{"compound": "MnGe", "space_group": "P213", "system": "+3% uniaxial strain along [001]", "method": "DFT (LDA)", "calculated electronic band gap [eV]": 0.00, "measured": "unstrained MnGe (P213): band gap = 0 eV (a metal, no gap)"}
{"compound": "Cs3K3Bi2", "space_group": "P3m1", "method": "HSEsol", "calculated electronic band gap [eV]": 0.37}
{"compound": "HfGeO4", "space_group": "Pmmn", "system": "lattice parameters set to HfTiO4 values", "method": "DFT (r2SCAN)", "calculated electronic band gap [eV]": 1.43}
{"compound": "YIn5AlN7", "space_group": "R3m", "system": "-1% biaxial strain in the (0001) plane", "method": "GW (G₀W₀@PBEsol)", "calculated electronic band gap [eV]": 1.26}
{"compound": "AgHF2", "space_group": "P6_3/mmc", "system": "(0001)-plane biaxial strain: +2.4%", "method": "hybrid DFT (HSE06)", "calculated electronic band gap [eV]": 3.73}
{"compound": "C7H5NS5", "space_group": "P-1", "system": "ε_[100] = -0.5%, uniaxial", "method": "HISS", "calculated electronic band gap [eV]": 1.96}
{"compound": "chalcopyrite MgSiP2", "space_group": "I-42d", "system": "ε_[110] = -1.5%, uniaxial", "method": "QSGW", "calculated electronic band gap [eV]": 2.32, "measured": "unstrained MgSiP2 (chalcopyrite, I-42d): band gap = 2.34 eV (UV-vis-NIR transmittance)"}
{"compound": "SiF2O3S2", "space_group": "P3_121", "method": "HSE06+D3(BJ)", "calculated electronic band gap [eV]": 3.59}
{"compound": "TaSn3Se6Te2", "space_group": "P-6m2", "method": "r2SCAN+D3(BJ)", "calculated electronic band gap [eV]": 0.00}
{"compound": "Ta2MoSi2C5", "space_group": "P3m1", "system": "P3m1 configuration, 43% heteroatomic pairs", "method": "hybrid DFT (HSE06)", "calculated electronic band gap [eV]": 0.00}
{"compound": "Ag8Ni", "space_group": "I4/mmm", "system": "lattice parameters set to Pt8Ni values", "method": "DFT (PBEsol)", "calculated electronic band gap [eV]": 0.00}
{"compound": "AlMo8", "space_group": "I4/mmm", "method": "hybrid DFT (HSE06)", "calculated electronic band gap [eV]": 0.00}